{"formula": "YSc2Se3", "sg": "P-3m1", "xc": "GGA-PBEsol", "volume [Å³/atom]": 20.8}
{"formula": "Sr₂IrTeO₆", "sg": "C2/m, #12", "xc": "r²SCAN", "energy of formation [eV/atom]": -1.83}
{"formula": "MgNi₂Ge", "sg": "Fm-3m, #225", "xc": "r²SCAN, at 300 K with vibrations", "volume at 300 K with vibrations by r2SCAN [Å³ per atom]": 12.71}
{"formula": "Pb2P2Se6", "sg": "R-3", "case": "temperature: 600, bands: hse06, carriers: holes, doping: 19", "xc": "AMSET without the carriers' screening of phonons (r²SCAN's bands fitted to HSE06's, with spin-orbit coupling)", "Seebeck coefficient with 10¹⁹ holes per cm³ at 600 K by AMSET [μV/K]": 495, "peak power factor with holes at 600 K by AMSET [μW/(cm K²)]": 8.8, "peak power factor with holes at 600 K by AMSET along the best axis [μW/(cm K²)]": 12.7, "ratio of the best axis's peak power factor with holes at 600 K by AMSET to the worst axis's at that doping": 12.4, "peak figure of merit with holes at 600 K for an assumed lattice": 0.41}
{"formula": "Cu₄ZnSn", "sg": "F-43m, #216", "xc": "r²SCAN", "calculated band gap [eV]": 0.00}
{"formula": "Cu2Al2Te3Se", "sg": "C2", "xc": "PBEsol, with HSE06's band energies", "acoustic phonons' share of the electrons' resistance, to the nearest 5% [%]": 5, "momentum relaxation time of electrons [fs]": 150, "electron mobility from full matrix elements, along the best axis [cm²/(V s)]": 1300, "size of the Seebeck coefficient with 10¹⁸ electrons per cm³, by that model [μV/K]": 240, "electrons' density-of-states mass on HSE06's bands [mₑ]": 0.20, "weighted electron mobility, the mobility times the density-of-states mass to the power 3/2 [cm²/(V s)]": 110}
{"formula": "Be₂B₂O₅", "sg": "Pna2₁, #33", "xc": "r²SCAN", "energy of formation [eV/atom]": -2.75}
{"formula": "beryllium nitride", "sg": "R3m, #160", "measured": "Be3N2 (Ia-3): band gap 3.8 eV (film, ellipsometry)", "xc": "HSE", "calculated band gap [eV]": 4.03}